DFT results

We ran DFT (PBEsol) on C$_6$H$_{28}$N$_6$S$_6$Pb$_2$ (P-1) and found that its density is 2.449 g cm⁻³, its average nearest-neighbor distance ⟨d$_{NN}$⟩ is 1.285 angstrom, its cell length a is 8.953 angstrom, its b lattice parameter is 10.69 angstrom, its c is 12.17 angstrom and its mean Pb-site bond distance (CN = 4) is 2.505 angstrom.
When YOI (P4/nmm) is calculated with HSE06+D3(BJ), the calculated smallest valence-to-conduction band gap at the same k-point is 4.659 eV.
When YRu4Si6 (I-42m) is calculated with rev-vdW-DF2 (remark: doubtful: it includes the strain energy of another functional's geometry), the enthalpy of formation is -0.54 eV per atom.
We ran DFT (PBEsol) on Mn$_4$NbZr (F-43m) (spins tetrahedral) and found that its cell length a is 6.819 angstrom, its density is 8.461 g cm⁻³ and its average nearest-neighbor distance ⟨d$_{NN}$⟩ is 2.548 angstrom.
When OsO$_4$ (I-42m) (at 2 GPa) is calculated with rSCAN (remark: doubtful), the direction-averaged hole mass m$_h$ (harmonic mean) is 4.312 m₀.
When MgCd2Zn2O5 (F222) is calculated with hybrid DFT (HSE06), the reflectivity R(λ = 589 nm) is 16.18 %, the optical constant n at 589 nm is 2.327, the Im(ñ) at 589 nm is 0.190, the optical constant n at 193 nm is 1.873 and the Im(ñ) at 193 nm is 0.424.
We ran DFT (r2SCAN) on In5Sb3S (P63/mcm) (on the lattice of Sc5Sb3S) and found that its average nearest-neighbor distance ⟨d$_{NN}$⟩ is 2.822 angstrom and its average distance from the In site to its first coordination shell is 2.955 angstrom.
We ran hybrid DFT (HSE06) on CsCaSbCl6 (P312) (+1% biaxial strain in the (0001) plane) and found that its out-of-plane strain normal to (0001) is -1.404 %.
We ran PET-OMat-S (machine-learned potential) on Ru2NiAl3 (P4/mmm) and found that its enthalpy of formation is -0.67 eV per atom.
We ran DFT (PBEsol) on Ga$_2$PSb (P3m1) (P3m1 order with 38% unlike pairs) and found that its average volume per atom is 24.2 Å³ per atom.
When ZnPt$_4$Cr (P4/mmm) is calculated with DFT (r2SCAN) (remark: not the ground state), the magnetic moment per atom is 0.43 Bohr magnetons per atom.
We ran DFT (PBEsol) on BiSc$_7$O$_4$Se$_8$ (I4mm) (remark: doubtful: the average over energy may be far from the value at the Fermi level itself, and can even change the other way) and found that its DOS within ~0.4 eV of E$_F$ is 0.211 states/eV per atom.
When AlLiMg$_2$Te$_4$ (I-42m) is calculated with evGW0@PBEsol, the calculated energy band gap is 3.68 eV.
We ran DFT (LDA) on InNaAsH (P6$_3$mc) and found that its average volume per atom is 19.9 Å³ per atom.
We ran DFT (LDA) on Al$_4$Co$_2$Sc$_3$ (P-6) (spins alternating (0001) planes) and found that its DOS within ~0.2 eV of E$_F$ is 0.726 states/eV per atom, its near-E$_F$ spin polarization is -7.65 % and its maximum site-projected spin moment is 0.334 μB.
We ran hybrid DFT (HSE06) on Ge$_4$Zn$_2$O$_4$Br$_3$Cl (P1) (at 4 GPa) and found that its calculated smallest valence-to-conduction band gap at the same k-point is 3.132 eV.
We ran DFT (r2SCAN) on Al$_2$CuIr (Cmme) (at 6 GPa) and found that its maximum first-shell Ir–neighbour separation r$_{max}$ is 3.128 angstrom and its relative change in volume ΔV/V$_0$ is -2.893 %.
We ran DFT (r2SCAN) on Nb4CN3 (Cmmm) and found that its average volume per atom is 10.9 Å³ per atom.
We ran r2SCAN+D3(BJ) on Mo$_2$NbS$_3$Se$_3$ (P3m1) (+1% uniaxial strain along [1-100], other dimensions held) and found that its average nearest-neighbor distance ⟨d$_{NN}$⟩ is 2.469 angstrom, its minimum first-shell distance around S is 2.422 angstrom and its maximum first-shell S–neighbour separation r$_{max}$ is 2.451 angstrom.
When Pb$_3$NiEu (I4mm) is calculated with DFT (r2SCAN) (remark: doubtful: it includes the strain energy of another functional's geometry), the enthalpy of formation is -0.30 eV per atom.
We ran DFT (PBEsol) on Ga$_{12}$Cr (Im-3) and found that its DOS within ~0.4 eV of E$_F$ is 0.398 states/eV per atom.
When MnB$_4$ (Immm) (+2.4% biaxial strain in the (100) plane, other dimensions held) is calculated with PBEsol+DMFT, the largest lasting magnetic moment of any d shell in the paramagnetic regime is 0.462 μB, the largest instantaneous d-electron local moment is 1.817 μB and the quasiparticle mass enhancement factor m*/m$_b$ is 1.942.
When Sn$_2$Au$_3$Ni$_3$ (Pm) is calculated with PET-OMat-S (machine-learned potential), the softest optical mode frequency at q = 0 (negative if unstable) is 29.44 cm⁻¹.
We ran vdW-DF on TaRe2Se4Te2 (P3m1) (remark: doubtful: it includes the strain energy of another functional's geometry) and found that its enthalpy of formation is -0.02 eV per atom.
As measured, unstrained Ga2S3 (Cc) has a volume of 21.34 Å³/atom (294 K, diffraction). When Ga2S3 (I41md) (+1% uniaxial strain along [001]) is calculated with hybrid DFT (HSE06), the average volume per atom is 24.9 Å³ per atom.
When C$_{16}$H$_4$I$_4$Sb$_4$ (P-1) (at 1.5 GPa) is calculated with N12, the DOS within ~0.4 eV of E$_F$ is 0.064 states/eV per atom.
When HgPbSeTe (P4mm) is calculated with DFT (r2SCAN), the enthalpy of formation is -0.29 eV per atom.
We ran DFT (PBEsol) on Rh$_2$SrBa$_3$O$_9$ (P-3m1) (at 6 GPa) and found that its DOS within ~0.4 eV of E$_F$ is 0.468 states/eV per atom, its near-E$_F$ spin polarization is -23.04 % and its maximum site-projected spin moment is 1.057 μB.
We ran DFT (r2SCAN) on BaSrTi2O6 (P4/mmm) (+0.8% biaxial strain in the (001) plane) and found that its average volume per atom is 12.5 Å³ per atom.
We ran rev-vdW-DF2 on SnGeO$_3$ (P2$_1$/c) and found that its calculated smallest valence-to-conduction band gap at the same k-point is 1.982 eV.
When Mo$_2$V (I4/mmm) is calculated with SCAN, the DOS within ~0.2 eV of E$_F$ is 0.496 states/eV per atom and the ⟨v$_F$⟩ is 6.760 10⁵ m/s.
When Rb$_2$HCl (P4/mmm) is calculated with DFT (LDA), the C13 is 4.02 GPa, the C33 is 44.04 GPa, the C44 is 4.26 GPa, the Poisson's ratio (Voigt–Reuss–Hill average) is 0.288, the longitudinal wave velocity of the polycrystalline aggregate is 3.243 km/s and the transverse acoustic velocity v$_T$ in polycrystalline form is 1.768 km/s.